Comparing methods with experiment: lattice constant c

PrIr2Ge2 (P4/nmm). Calculations give 10.04 Å with DFT (PBEsol). Experiment gives 10.057 Å (CaBe2Ge2 type).

zircon ErVO4. Calculations give 6.272 Å with DFT (PBE), 6.24 Å with vdW-DF3-opt2, 6.233 Å with DFT (r2SCAN), 6.136 Å with DFT-LDA and 6.219 Å with hybrid DFT (HSE06). Measurements give 6.271 Å (single crystal, single-crystal X-ray diffraction), 6.279 Å (zircon) and 6.273 Å (powder).

MnNiF6 (R-3). Calculations give 13.05 Å with DFT (PBEsol) and 13.15 Å with DFT (r2SCAN). In the lab it is 13.17 Å (LiSbF6 type).

SmPd2Al3 (P6/mmm). Calculations give 4.213 Å with DFT (r2SCAN), 4.219 Å with rev-vdW-DF2, 4.215 Å with vdW-DF3-opt2, 4.187 Å with DFT (PBEsol) and 4.231 Å with DFT (PBE). Experiment gives 4.199 Å (single crystal, 20 K, single-crystal neutron diffraction) and 4.2 Å (diffraction).

buetschliite-type K2MnSe2O6. Calculations give 19.06 Å with PBE+U. In the lab it is 18.667 Å (diffraction).

La2NiO4 (I4/mmm). Calculations give 12.66 Å with DFT (PBEsol), 12.46 Å with hybrid DFT (HSE06), 12.49 Å with DFT (r2SCAN) and 12.86 Å with DFT (PBE). Measurements give 12.652 Å (K2MgF4 type), 12.667 Å (K2NiF4 type), 12.683 Å (K2NiF4 type) and 12.646 Å (Ruddlesden-Popper type).

Cs2NaCoF6 (R-3m). Calculations give 30.01 Å with DFT (r2SCAN) and 30.14 Å with DFT (PBEsol). Measurements give 30.32 Å (powder, X-ray diffraction) and 30.3 Å (12L elpasolite, Cs2NaCrF6 type).

PuOCl (P4/nmm). Calculations give 6.685 Å with DFT (PBEsol). Experiment gives 6.782 Å (tetragonal), 6.78 Å (PbFCl type) and 6.779 Å (PbFCl type).